Within SevenNet-l3i5 (machine-learned potential), monoclinic Ge2 Hf1 O8 Zr1 (space group Cm) is found to have a lowest zone-center optical phonon frequency (negative if imaginary) of 94.96 cm^-1.

Within PBE, tetragonal Ag1 In2 Sr1 (space group P4/mmm) (+3% uniaxial strain along [100], other dimensions held) is found to have a mean density of states in a window of roughly ±0.2 eV centred on E_F of 0.391 states/eV per atom, a ⟨v_F⟩ of 6.383 10⁵ m/s and a σ (uniaxial, tension positive) of 1.411 GPa.

Within PBE, Ag2Al3 (space group P-3m1) (remark: without LO-TO splitting) is found to have a highest optical phonon frequency at Γ of 278 cm^-1.

Within GLLB-SC, trigonal Cd1 Pb1 S2 (space group P3m1) (at 3 GPa) is found to have a reciprocal of the direction-averaged inverse hole effective mass of 0.703 m_e.

monoclinic In1 N6 Sc3 Y2 (space group C2/m) was studied in PBE, where its average In-site bond length (6 nearest neighbors) equals 2.392 Å.

Within revTPSS, orthorhombic Cs4 Ge3 S3 (space group Fmm2) (at 1 GPa) is found to have a mean density of states in a window of roughly ±0.2 eV centred on E_F of 0.265 states/eV per atom.

tetragonal B24 Eu1 Gd3 (space group P4/mmm) was studied in PBE+U, where its lattice parameter a equals 4.124 Å and its unit-cell edge length c equals 16.51 Å.

Within PBEsol, tetragonal Co2 Ge2 Ni1 Pt1 Si2 (space group P4mm) is found to have a largest local magnetic moment (spin contribution) of 0.097 μB and a ΔE vs. Pmm2 order of 0.211 meV/atom.

trigonal Mo1 N2 Zr1 (space group P-3m1) was studied in PET-OMAD-S (machine-learned potential), where its formation enthalpy equals -1.0 eV/atom.

Within PET-OMAD-S (machine-learned potential), MnP-type PdSi (+0.8% biaxial strain in the (010) plane) is found to have an atomic volume of 15 Å3/atom. Experimentally, unstrained PdSi (Pnma) has a volume of 14.65 Å³/atom (diffraction).

Within r²SCAN, tetragonal Hf1 O5 W1 (space group I4mm) (at 3 GPa) is found to have a calculated bandgap of 2.0 eV.

Within GFN1-xTB (tight binding), rhombohedral C5 Si4 Sn1 (space group R3m) (remark: without LO-TO splitting) is found to have a highest optical phonon frequency at Γ of 877 cm^-1.